When ZnSnO3 (R3m) (+2.4% biaxial strain in the (0001) plane, other dimensions held) is calculated with rev-vdW-DF2 (remark: without LO-TO splitting), the top zone-centre optical mode is 526 1/cm. We ran LDA on hexagonal aluminum nitride (P6_3/mmc) (remark: without LO-TO splitting) and found that its top zone-centre optical mode is 879 1/cm. In experiments on AlN (F-43m), the highest zone-centre phonon is 646 cm⁻¹ (film, infrared spectroscopic ellipsometry). We ran EAM (force field) on tetragonal Co2PtNi (P4/mmm) (remark: without LO-TO splitting) and found that its top zone-centre optical mode is 282 1/cm. We ran LDA on a 2D slab of SnSeTe (remark: without LO-TO splitting) and found that its top zone-centre optical mode is 219 1/cm.